[AM05] wurtzite SiC, 12 GPa, wurtzite starting geometry: atomic volume = 9.9 A^3/atom; vs measured: SiC (P63mc) at ambient pressure: volume 10.34 Å³/atom (diffraction)
[PBE+D3(BJ)] thortveitite-type Mg2As2O7 (C2/m): atomic volume = 12.2 A^3/atom; vs measured: volume 11.77 Å³/atom (diffraction)